With PBEsol, we obtain for orthorhombic Co5NiSi3 in Amm2, no. 38 (constrained to the Pt5NiSi3 lattice) a density of states within about 0.2 eV of the Fermi energy of 1.230 states/eV per atom, a spin polarization near the Fermi level of -74.73 % and a max. atomic spin moment m_s of 1.390 μ_B.

Calculations on Li in Fm-3m with PBEsol yield a density of states within about 0.2 eV of the Fermi energy of 0.493 states/eV per atom, an average electron speed at the Fermi level of 7.949 10⁵ m/s, an unscreened plasma energy averaged over polarisation directions of 6.704 eV and a product of resistivity and electron mean free path, averaged over directions of 9.279 10⁻¹⁶ Ω m². When Li (Im-3m) is measured, the plasma energy is 6.4 eV (by fitting optical data).

With PBEsol, we obtain for PtNi in P-3m1 a density of states within about 0.2 eV of the Fermi energy of 1.893 states/eV per atom, an average electron speed at the Fermi level of 2.309 10⁵ m/s, a spin polarization near the Fermi level of -72.09 %, a max. atomic spin moment m_s of 0.801 μ_B, an unscreened plasma energy averaged over polarisation directions of 6.439 eV and an ab-plane unscreened plasma frequency of 6.745 eV. As measured, Ni0.5Pt0.5 (alloy, Fm-3m) has an ordered moment of 0.28 μB (for Ni, magnetic diffuse neutron scattering).

Calculations on PbTiS3 in Pm-3m with PBE yield a density of states within about 0.2 eV of the Fermi energy of 0.301 states/eV per atom.

Calculations on AgNiSn2 in P-3m1 with revTPSS yield a density of states within about 0.2 eV of the Fermi energy of 0.428 states/eV per atom and an average electron speed at the Fermi level of 7.800 10⁵ m/s.

Calculations on cubic As2Ni in Fm-3m, no. 225 (+1.5% strain along the [110] axis, no transverse cell relaxation) with LDA yield a density of states within about 0.2 eV of the Fermi energy of 0.311 states/eV per atom and an average electron speed at the Fermi level of 5.515 10⁵ m/s.

With PBE, we obtain for tetragonal CoCu4Ni2Pt in P4mm, no. 99 a density of states within about 0.2 eV of the Fermi energy of 1.056 states/eV per atom, a spin polarization near the Fermi level of -59.03 % and a max. atomic spin moment m_s of 1.677 μ_B.

With LAK, we obtain for B20 GaPt a density of states within about 0.2 eV of the Fermi energy of 0.231 states/eV per atom.

With LDA, we obtain for Mn3AlC in Pm-3m a density of states within about 0.2 eV of the Fermi energy of 1.097 states/eV per atom, a spin polarization near the Fermi level of -32.48 % and a max. atomic spin moment m_s of 2.405 μ_B. Experiment gives it an ordered moment of 1.25 μB (perovskite type, for Mn).

Calculations on L12 TaCo3 in Pm-3m with PBE yield a density of states within about 0.2 eV of the Fermi energy of 1.003 states/eV per atom and an average electron speed at the Fermi level of 2.493 10⁵ m/s.

Calculations on CuSiO3 in Pmn21 with r²SCAN (remark: doubtful: it relaxed to a cell whose proportions differ from the given one's by over 8%) yield a density of states within about 0.2 eV of the Fermi energy of 0.295 states/eV per atom.

With LDA, we obtain for rhombohedral AlTi in R-3m, no. 166 a density of states within about 0.2 eV of the Fermi energy of 1.048 states/eV per atom and an average electron speed at the Fermi level of 3.068 10⁵ m/s.

With PBE, we obtain for monoclinic IrNi2PdSi4 in Pm, no. 6 a density of states within about 0.2 eV of the Fermi energy of 0.246 states/eV per atom.

Calculations on cubic Co2GeV in Fm-3m, no. 225 with LDA yield a density of states within about 0.2 eV of the Fermi energy of 1.400 states/eV per atom, an average electron speed at the Fermi level of 1.589 10⁵ m/s, a spin polarization near the Fermi level of -9.30 % and a max. atomic spin moment m_s of 0.811 μ_B.

Calculations on rhombohedral CuN2Zr in R-3m, no. 166 with PBE yield a density of states within about 0.2 eV of the Fermi energy of 0.791 states/eV per atom, an average electron speed at the Fermi level of 2.766 10⁵ m/s, a spin polarization near the Fermi level of -39.29 % and a max. atomic spin moment m_s of 0.305 μ_B.

Calculations on orthorhombic ordered W0.5Mo0.5N in Imm2, no. 44 with TPSS yield a density of states within about 0.2 eV of the Fermi energy of 0.522 states/eV per atom and an average electron speed at the Fermi level of 5.883 10⁵ m/s.

With PBE, we obtain for cubic As2Sn3 in Pn-3m, no. 224 (under 1 GPa pressure) (remark: doubtful: the k-mesh, or the interpolation on it, may be too coarse) a density of states within about 0.2 eV of the Fermi energy of 0.288 states/eV per atom.

With vdW-DF-cx, we obtain for trigonal HfPd2Se2Te4 in P3m1, no. 156 (-0.8% (0001) biaxial strain) a density of states within about 0.2 eV of the Fermi energy of 0.493 states/eV per atom.

With LDA, we obtain for trigonal GaN2Sb in P3m1, no. 156 (constrained to the GaAlN2 lattice) a density of states within about 0.2 eV of the Fermi energy of 0.303 states/eV per atom and an average electron speed at the Fermi level of 4.292 10⁵ m/s.

Calculations on tetragonal MoVZn6 in P4/mmm, no. 123 (+0.8% (100) biaxial strain) with PBE yield a density of states within about 0.2 eV of the Fermi energy of 0.313 states/eV per atom.

With PW91, we obtain for cubic FeN in Fm-3m, no. 225 (constrained to the VN lattice) a density of states within about 0.2 eV of the Fermi energy of 1.227 states/eV per atom, an average electron speed at the Fermi level of 3.110 10⁵ m/s, a spin polarization near the Fermi level of -51.00 % and a max. atomic spin moment m_s of 2.310 μ_B.

Calculations on monoclinic Se4WZr in P2/m, no. 10 with optB88-vdW yield a density of states within about 0.2 eV of the Fermi energy of 0.584 states/eV per atom.

Calculations on a freestanding sheet of O2Rh (both in-plane lattice constants changed by -2%) with PBEsol yield a density of states within about 0.2 eV of the Fermi energy of 0.962 states/eV per atom, an E_strain of 14.18 meV atom⁻¹ and an average in-plane stress (tensile positive) of -4.194 N/m.

Calculations on hexagonal CaCuP in P63/mmc, no. 194 (-0.75% (0001) biaxial strain) with LAK (remark: doubtful) yield a density of states within about 0.2 eV of the Fermi energy of 0.048 states/eV per atom.

Calculations on monoclinic SnTe4Ti in P2/m, no. 10 with SCAN yield a density of states within about 0.2 eV of the Fermi energy of 0.477 states/eV per atom.

With r²SCAN, we obtain for Zr3CN in R3c (+2% biaxial strain in the (10-10) plane) a density of states within about 0.2 eV of the Fermi energy of 0.695 states/eV per atom.

Calculations on SiC in P63/mmc (-2% uniaxial strain along [11-20]) with PBE yield a density of states within about 0.2 eV of the Fermi energy of 0.114 states/eV per atom, an E_strain of 5.994 meV atom⁻¹ and a uniaxial stress (tension positive) of -11.22 GPa.

Calculations on monoclinic MoW2Zr in P2/m, no. 10 (under 5 GPa pressure) with SCAN yield a density of states within about 0.2 eV of the Fermi energy of 0.743 states/eV per atom and an average electron speed at the Fermi level of 5.132 10⁵ m/s.

Calculations on tetragonal AlSn3 in P4/mmm, no. 123 (constrained to the In3Al lattice) with PBEsol yield a density of states within about 0.2 eV of the Fermi energy of 0.562 states/eV per atom.

Calculations on Cd3SeTe2 in P-3m1 (at 1.5 GPa) with PBEsol (remark: doubtful) yield a density of states within about 0.2 eV of the Fermi energy of 0.345 states/eV per atom.

With SCAN, we obtain for β-Sn a density of states within about 0.2 eV of the Fermi energy of 0.455 states/eV per atom and an average electron speed at the Fermi level of 13.27 10⁵ m/s.

Calculations on monoclinic FeHgO4Pd2 in C2/m, no. 12 with LDA yield a density of states within about 0.2 eV of the Fermi energy of 0.635 states/eV per atom, a spin polarization near the Fermi level of -45.57 % and a max. atomic spin moment m_s of 1.381 μ_B.